HSE06 hybrid DFT gives trigonal Be₂AsO₂ (P3, trigonal) a computed minimum direct energy gap of 2.29 eV.
LAK gives orthorhombic Li₃AlP₂ (Ibam, orthorhombic) a computed minimum direct energy gap of 2.57 eV. In the lab, Li3AlP2 (Cmce) shows a band gap of 2.45 eV (powder, UV-Vis reflectance).
HSE06 hybrid DFT gives orthorhombic barium metasilicate (Pna2₁, orthorhombic) a computed minimum direct energy gap of 6.49 eV.
r2SCAN+U+rVV10 predicts that K4MnCl6 (Im-3m) has a computed minimum direct energy gap of 4.29 eV.
HSE06 hybrid DFT gives monoclinic KLiS₂O₇ (C2, monoclinic) a computed minimum direct energy gap of 7.66 eV.
r2SCAN meta-GGA gives monoclinic lithium zirconate (C2/m, monoclinic) a computed minimum direct energy gap of 4.79 eV. When Li2ZrO3 (C2/c) is measured, the smallest direct gap is 5.5 eV (powder, UV-vis diffuse reflectance).
HSE06 hybrid DFT gives orthorhombic Pb₂ZnF₆ (Imm2, orthorhombic) a computed minimum direct energy gap of 6.26 eV, a mass density of 7.40 g/cc and a formation energy with respect to competing phases of 26 meV atom⁻¹.
r2SCAN meta-GGA gives NaCoGeO4 (P-1) (no spin) a computed minimum direct energy gap of 2.02 eV.
DFT (PBE) gives cubic barium indium tantalate (Fm3̄m, cubic) a computed minimum direct energy gap of 4.11 eV.
HSE06 hybrid DFT predicts that Rb2ZrF6 (P-3m1) has a computed minimum direct energy gap of 9.13 eV.
HSE06+D3 gives monoclinic tungsten trifluoride (C2/m, monoclinic) a computed minimum direct energy gap of 3.63 eV and a mass density of 7.55 g/cc.
r2SCAN+U predicts that LiCr2O4 (Pmc21) has a computed minimum direct energy gap of 0.11 eV.
r2SCAN meta-GGA gives cubic chromium(III) fluoride (Fd3̄m, cubic) a computed minimum direct energy gap of 2.94 eV.
HSE06 hybrid DFT gives rhombohedral SrYb₄O₅ (R3̄m, rhombohedral) a computed minimum direct energy gap of 0.61 eV.
r2SCANh predicts that monoclinic ordered In₀.₂₅Al₀.₇₅P (P2₁, monoclinic) has a computed minimum direct energy gap of 2.64 eV, a mass density of 3.07 g/cc and a formation energy with respect to competing phases of 10 meV atom⁻¹.
HSE06 hybrid DFT gives Rb2Al2Sb2O7 (P-3m1) a computed minimum direct energy gap of 4.81 eV.
HSE06 hybrid DFT predicts that orthorhombic FeOsCl₈ (Immm, orthorhombic) has a computed minimum direct energy gap of 1.58 eV and a mass density of 2.92 g/cc.
r2SCAN+U predicts that monoclinic KDy₂NiO₅ (P2₁/c, monoclinic) (remark: 4f levels left out) has a computed minimum direct energy gap of 1.09 eV.
r2SCAN+D4 predicts that P4S5 (P1) has a computed minimum direct energy gap of 2.65 eV.
HSE06 hybrid DFT gives tetragonal Li₂SrGeS₄ (I4̄2m, tetragonal) a computed minimum direct energy gap of 3.24 eV. Experimentally, Li2SrGeS4 (I-42m) has a band gap of 3.75 eV (powder, optical absorption edge).
HSE06 hybrid DFT predicts that K2NaPrAs2 (P-4m2) (remark: 4f levels left out) has a computed minimum direct energy gap of 1.93 eV.
r2SCAN meta-GGA predicts that trigonal ordered Ba₀.₅Ca₀.₅MnO₃ (P31c, trigonal) has a computed minimum direct energy gap of 2.21 eV.
r2SCAN+rVV10 gives monoclinic LiCaAlN₂ (P2₁/c, monoclinic) a computed minimum direct energy gap of 3.26 eV.
r2SCAN meta-GGA predicts that orthorhombic potassium disilicate (Aea2, orthorhombic) has a computed minimum direct energy gap of 4.93 eV.